Simulation summary

compound	space group	case	method	remark	result	experiment
ScAgSe2	P-3m1	+1.5% biaxial strain in the (10-10) plane	AM05	-	direction-averaged hole mass mh (harmonic mean) 0.257 m_e; strain-induced change in total energy 3.225 meV per atom; average of the two in-plane principal stresses (tension taken as positive) 1.609 GPa	-
rhombohedral lithium bismuth oxide LiBiO₃	R3c, No. 161	-	MACE-MPA-0 (machine-learned potential)	-	elastic tensor component C44 53.47 GPa; Poisson's ratio (Hill) 0.241; longitudinal wave velocity of the polycrystalline aggregate 4.513 km/s; polycrystalline transverse sound velocity 2.636 km/s; θD from elastic constants 379.1 K	-
cubic ordered CdS₀.₂₅Te₀.₇₅	P-43m, No. 215	with the lattice vectors of Hg₄STe₃	PBEsol+D3(BJ)	-	direction-averaged hole mass mh (harmonic mean) 0.160 m_e	-
Pb2Sn2Se3Te	P4mm	-	PBEsol	-	V/N 28.9 Å³/atom	-
trigonal lanthanum bismuth selenide La₃BiSe₂	P-3m1, No. 164	+1.5% (0001) biaxial strain	r2SCAN	-	(0001) out-of-plane strain -1.634 %	-
triclinic Ag-Pd-Al compound Ag₅PdAl	P1, No. 1	at 12 GPa	EAM (force field)	-	V/N 15.2 Å³/atom	-
trigonal lutetium indium lead chloride LuInPbCl₆	P312, No. 149	-	HSE06	-	calculated density 3.818 g/cm^3; mean NN distance 2.714 Å; unit-cell edge length a 7.255 Å; cell length c 6.771 Å; average of the 6 shortest interatomic distances from the Lu site 2.609 Å	-
In5GaAlSb7	R3m	on the lattice of In5GaAlAs7	r2SCAN	-	mean density of states in a window of roughly ±0.4 eV centred on EF 0.427 states/eV per atom	-
CO₂-III	-	-	HISS	-	theoretical energy gap 9.33 eV	-
trigonal Fe-Rh-Pt compound Fe₃RhPt₂	P3m1, No. 156	-	r2SCAN	-	net magnetic moment μ 1.67 μ_B/atom	-
rhombohedral titanium nickel sulfide Ti₃NiS₆	R-3, No. 148	-	BEEF-vdW	-	theoretical energy gap 0.00 eV	Ni0.3333TiS2 (alloy): band gap 0 eV (a metal, no gap)
hexagonal niobium sulfide NbS	P-6m2, No. 187	uniaxially strained by +0.75% along [1-100]	PBEsol	-	V/N 15.2 Å³/atom	unstrained NbS (P-6m2): volume 15.55 Å³/atom (diffraction)
Li2GaMnSe4	P2/m	spins alternating (100) planes	N12	doubtful: it includes the strain energy of another functional's geometry	E − EFM (FM-initialized reference) 98.37 meV per Mn atom	-
hexagonal U-Pt-Pb compound UPtPb	P-62m, No. 189	-	PBEsol	-	mean density of states in a window of roughly ±0.2 eV centred on EF 2.576 states/eV per atom; degree of spin polarisation around EF 82.03 %; largest local magnetic moment (spin contribution) 2.293 Bohr magnetons	-
Nb2VC	P63/mmc	-	r2SCAN-L	-	V/N 14.5 Å³/atom	-
Fe6GaAl5	Cmmm	no spin	vdW-DF-C09	doubtful: it includes the strain energy of another functional's geometry	ΔE relative to the FM-initialized calculation 29.75 meV per Fe atom	-
ScHfFeGe2	C2/m	-	PBEsol	-	lowest optical-branch frequency at the BZ center (negative for an imaginary mode) 72.98 cm^-1	-
orthorhombic Ta-Mo compound Ta₃Mo₅	Imm2, No. 44	at 2 GPa	r2SCAN	-	mean density of states in a window of roughly ±0.2 eV centred on EF 0.470 states/eV per atom	-
trigonal copper scandium selenide CuScSe₂	P3m1, No. 156	-	r2SCAN	-	heat of formation -1.29 eV atom⁻¹	-
orthorhombic manganese cobalt silicide Mn₂Co₅Si	Pbam, No. 55	-	PBEsol	doubtful: it relaxed to a cell whose proportions differ from the given one's by over 8%	net magnetic moment μ 0.91 μ_B/atom	-
hexagonal Sr-Co-Ni compound SrCoNi₄	P-6m2, No. 187	-	PET-OMat-S (machine-learned potential)	-	V/N 14.5 Å³/atom	-
tetragonal Ag-Pt compound Ag₅Pt₂	I4/mmm, No. 139	with the lattice vectors of Ag₅Cu₂	r2SCAN	-	mean NN distance 2.765 Å; average of the 13 shortest interatomic distances from the Pt site 2.864 Å	-
monoclinic C₅H₈F₄N₂O	C2/c, No. 15	-	DD-RSH-CAM	-	theoretical energy gap 10.05 eV	-
monoclinic InGa₂NSb₂	Cm, No. 8	-	r2SCAN	-	unit-cell edge length a 13.53 Å; lattice constant b 3.974 Å; cell length c 5.732 Å; calculated density 6.045 g/cm^3; mean NN distance 2.256 Å; lattice parameter β (conventional cell) 114.1 deg	-
orthorhombic Pt-Ag-Cu-Al compound PtAgCuAl	Pmmm, No. 47	+0.8% (001) biaxial strain	r2SCAN	-	longest Ag–X distance (X = first-shell neighbor) 2.846 Å; (001) out-of-plane strain -0.934 %	-
rhombohedral Ca-Ag-Pt compound Ca₂AgPt₃	R-3m, No. 166	-	PBEsol	-	heat of formation -0.75 eV atom⁻¹	-
orthorhombic iron cobalt silicide FeCoSi	Pnma, No. 62	+1.2% (010) biaxial strain	HISS	-	net magnetic moment μ 1.22 μ_B/atom	-
trigonal GaGeP	P3m1, No. 156	-	PET-OMat-S (machine-learned potential)	-	compression modulus 67 GPa	-
NbW	P4/mmm	-	LDA	-	theoretical energy gap 0.00 eV	-
orthorhombic lithium aluminum oxide LiAlO₂	Aem2, No. 39	-	SOGGA11-X	doubtful: it includes the strain energy of another functional's geometry	E − E(I-42d ordering) 94.74 meV per atom	-
cubic V-Fe-Al compound VFe₂Al	Fm-3m, No. 225	(001)-plane biaxial strain: +1%, cell clamped out of plane	LDA	-	lowest optical-branch frequency at the BZ center (negative for an imaginary mode) 229.0 cm^-1	-
MnIrCoSn	F-43m	+2% uniaxial strain along [110]	r2SCAN	-	theoretical energy gap 0.00 eV	-